DFT results

According to DFT-r2SCAN, Ba₂In (Pnma) has a net magnetic moment μ of 0.17 μB/atom. According to DFT-r2SCAN, Pd3AgAu2 (Cmmm) has an average volume per atom of 16.1 A^3/atom. At the r²SCAN+rVV10 level, CrSe3 (P21/c) shows a me* of 0.79 m₀. At the DFT-r2SCAN level, Y₂Cu₂Ag (Cmmm) (remark: metallic, and in good metals electrons carry most of the heat) shows a ratio of bulk to shear moduli (K/G) of 3.49, a P-wave velocity VP of 3.96 km/s, a shear sound velocity of 1.80 km/s, a mean sound velocity vm of 2.03 km/s, a Debye temperature θD of 222 K and a minimum lattice thermal conductivity κ_min of 0.56 W/(m·K). According to r²SCAN+rVV10, KPaS₂ (R3̄m) has a N_6d(EF) of Pa in states/(eV·Pa atom) of 0.48, a N_5f(EF) of Pa in states/(eV·Pa atom) of 1.43 and a N_3p(EF) of S in states/(eV·S atom) of 0.046. At the r²SCAN + spin-orbit coupling level, MnNi₅Sb (P4/mmm) shows a spin contribution to the magnetization of 0.70 T. At the DFT-r2SCAN level, HfPd₆Sb (P4/mmm) shows an imaginary part of the interband dielectric function at 0.5 eV of 17, an imaginary part of the interband dielectric function at 0.75 eV of 25, an imaginary part of the interband dielectric function at 1 eV of 27, an imaginary part of the interband dielectric function at 1.25 eV of 30, an imaginary part of the interband dielectric function at 1.5 eV of 30 and an imaginary part of the interband dielectric function at 2 eV of 26. At the r²SCAN+rVV10 level, Cs2AgPdCl5 (P4/mmm) shows a number of electrons in occupied 3p states per Cl atom of 5.6 and a band center ε_3p − E_VBM of occupied Cl states of -2.78 eV. According to r²SCAN+rVV10, C₁₆H₁₂Cl₂O₄ (P1̄) has a me* of 8.20 m₀. According to DFT-r2SCAN, La₃Cu₄Ga₇ (C2/m) has a width of the energy range where the principal components of Re ε differ in sign of 0.00 eV and a ⟨ε2^inter⟩ (800–2500 nm) of 45. According to DFT-r2SCAN, Y₂MnSi₂ (C2/m) has a N_4d(EF) of Y in states/(eV·Y atom) of 0.20, a N_3d(EF) of Mn in states/(eV·Mn atom) of 0.14 and a N_3p(EF) of Si in states/(eV·Si atom) of 0.051. According to DFT-r2SCAN, SrRuVO₆ (P3) has an energy separation to the next valence band of the same spin of 0.04 eV. According to DFT-r2SCAN, Pd₃Cu₃B (Fd3̄m) has an average Bader volume of Pd of 15.5 Å3, an average Bader volume of Cu of 11.0 Å3 and an average Bader volume of B of 6.6 Å3. According to DFT-r2SCAN, BaPdIn₅ (P4/mmm) has a CIE L* of 87, a colour parameter a* of 2, a CIELAB b* (+ yellow, − blue) of 4 and a CIELAB chroma of 4. According to r²SCAN shifted to the HSE06 gap, NaLi₃SiO₄ (I4₁/a) has a static index of refraction (electronic only) of 1.56, a high-frequency dielectric constant of 2.44, a RI at 589 nm of 1.58, a birefringence in the long-wavelength limit of 0.008, an optical birefringence at 589 nm of 0.008 and a νd of 66. According to DFT-r2SCAN, La₂YScS₄ (P2/m) has a N(EF) of 0.46 per eV per atom. At the DFT-r2SCAN level, Y2Mg3Al2 (Cmmm) shows a maximum ρλ over the transport axes of 41.1 ×10⁻¹⁶ Ω m². According to DFT-r2SCAN, LaNi2Al (R-3m) (remark: metallic, and in good metals electrons carry most of the heat) has a ratio of bulk to shear moduli (K/G) of 2.77, a P-wave velocity VP of 4.51 km/s, a shear sound velocity of 2.23 km/s, a mean sound velocity vm of 2.50 km/s, a Debye temperature θD of 282 K and a minimum lattice thermal conductivity κ_min of 0.71 W/(m·K). At the DFT-HSE06 level, Cd2OSe (Cmc21) shows a computed minimum vertical gap between the valence and conduction bands of 0.40 eV, a computed energy gap including spin-orbit interaction of 0.33 eV and a computed direct gap Eg,dir with spin-orbit coupling included of 0.37 eV. At the DFT-r2SCAN level, La₂Rh₅SnB₂ (P4/mbm) shows an electric field gradient (EFG) Vzz at boron nuclei of -0.44 ×10²¹ V/m², a quadrupole asymmetry parameter for boron of 0.84, an absolute value of the nuclear quadrupole coupling constant of boron of 0.428 MHz and a highest zero-field quadrupole resonance frequency of the B nuclei of 0.238 MHz. According to DFT-r2SCAN, RaVN₂ (Cmce) has a me* of 2.00 m₀. According to DFT-r2SCAN, Bi2MgPtO6 (P21/c) has a VB1–VB2 splitting of 0.00 eV. According to DFT-r2SCAN, V6Ga2Al (P-1) has an absorption cross section per particle volume (C_abs/V) for a small sphere immersed in water, 400 to 700 nm of 11 μm²/μm³ and an absorption cross section per particle volume (C_abs/V) for a small sphere immersed in water, 700 to 1350 nm of 4.1 μm²/μm³. According to r²SCAN+rVV10, Ba₃Ag₂S₄ (C2/m) has an elastic stiffness constant C11 of 70.4 GPa, an elastic stiffness constant C12 of 39.7 GPa, an elastic stiffness constant C13 of 38.0 GPa, an elastic stiffness constant C22 of 91.7 GPa, an elastic stiffness constant C23 of 23.1 GPa and an elastic stiffness constant C33 of 95.7 GPa. At the DFT-r2SCAN level, LiTb₅Sn₃ (P6₃/mcm) shows a Tb–Sn nearest-neighbor distance of 3.09 Å, a Li–Tb nearest-neighbor distance of 3.23 Å and a nearest-neighbour spacing d(Tb–Tb) of 3.25 Å. According to DFT-r2SCAN, Y4ScSe4 (I4/m) has a density ρ of 5.34 g/cm3. At the r²SCAN+rVV10 level, C₁₀H₇CuN₇O (P1̄) shows an electric field gradient (EFG) Vzz at copper nuclei of -15.0 ×10²¹ V/m², a quadrupole asymmetry parameter for copper of 0.25, an absolute value of the nuclear quadrupole coupling constant of copper of 80.0 MHz, a highest zero-field quadrupole resonance frequency of the Cu nuclei of 40.4 MHz, an electric field gradient (EFG) Vzz at oxygen nuclei of -14.1 ×10²¹ V/m² and a quadrupole asymmetry parameter for oxygen of 0.96. According to DFT-r2SCAN, PrMg₂Cu₉ (P6₃/mmc) has a K0 of 108 GPa. According to DFT-r2SCAN, B2 nickel monoaluminide has an average volume per atom of 11.7 A^3/atom. Experiment gives NiAl (Pm-3m) a volume of 11.96 Å³/atom (diffraction). At the DFT-r2SCAN level, Y₃Cu₂In (P4/mmm) shows a ΔHf of -0.35 eV per atom. At the r²SCAN + spin-orbit coupling level, RbAgSe (P63/mmc) shows a valence-band spin splitting Δv of 0.00 meV, a k-linear spin-splitting coefficient of the valence band of 0.00 eV Å, an energy separation of the spin-split conduction bands of 0.00 meV and a spin-splitting coefficient α for conduction electrons of 0.00 eV Å. According to DFT-r2SCAN, Sr₃CaAg (Cm) has a net magnetic moment μ of 0.05 μB/atom.